Computed values

Q: What does SCAN give for SnTiCa2O6 [P4/mmm]?
A: The calculated minimum direct band gap is 2.889 eV.

Q: What does PBE0 give for GaAl3O6 [R3]?
A: The calculated minimum direct band gap is 7.211 eV.
Experiment gives GaAl3O6 (alloy, R-3c) a band gap of 7.88 eV (film, XPS energy-loss onset).

Task: estimate the PBE0@PBE result for NaK3S2O8 [P-3m1] ((10-10) biaxial strain, ε = +1.2%).
Answer: calculated minimum direct band gap 8.206 eV

Task: estimate the LDA result for cubic lanthanum aluminate [Pm-3m] (+3% strain along [111], no Poisson relaxation).
Answer: calculated minimum direct band gap 3.439 eV
In experiments on unstrained LaAlO3 (perovskite, R-3c), the band gap is 5.6 eV.

Task: estimate the PBE result for monoclinic zirconia ((010) biaxial strain, ε = -0.5%).
Answer: calculated minimum direct band gap 3.662 eV
Measurements on unstrained ZrO2 (monoclinic, P21/c) find a smallest direct gap of 5.3 eV (electron energy loss spectroscopy).

Q: What does PBE give for Ti3ZrO8 [Cm] (pressurized to 10 GPa)?
A: The calculated minimum direct band gap is 3.137 eV.

Task: estimate the HSE06@PBE result for InGaAlAs3 [Cm].
Answer: calculated minimum direct band gap 1.286 eV

Q: What does r2SCAN give for Sn2ZrGeSi2N8 [Pm] (-4.5% strain along [001], no Poisson relaxation)?
A: The calculated minimum direct band gap is 2.010 eV.